Computed values

## Cl1 I3 Th1 (P2<sub>1</sub>/c, No. 14)
r²SCAN+rVV10 results
formation energy from the elements: -1.70 eV atom⁻¹

## L12 Fe3Al (Pm-3m)
GGA-PBE results
formation energy from the elements: -0.19 eV atom⁻¹
lab value: Fe3Al (Fm-3m): formation enthalpy = -78 kJ/mol (assessed experimental data)

## Be3 N5 Re1 Zn1 (Cc, No. 9)
r²SCAN+rVV10 results
formation energy from the elements: -0.67 eV atom⁻¹

## Po1 Se1 Te1 (R3m, No. 160)
r²SCAN+rVV10 results
formation energy from the elements: -0.07 eV atom⁻¹

## cubic YHO (F-43m, No. 216)
GGA-PBE results
formation energy from the elements: -2.28 eV atom⁻¹

## C2 Lu1 Na1 O6 (C2/c, No. 15)
PBE0 results
formation energy from the elements: -2.19 eV atom⁻¹

## tetragonal perovskite TiSnO<sub>3</sub>
r²SCAN+rVV10 results
formation energy from the elements: -2.52 eV atom⁻¹

## MgIn2Se4 (P21/m)
r²SCAN+rVV10 results
formation energy from the elements: -0.89 eV atom⁻¹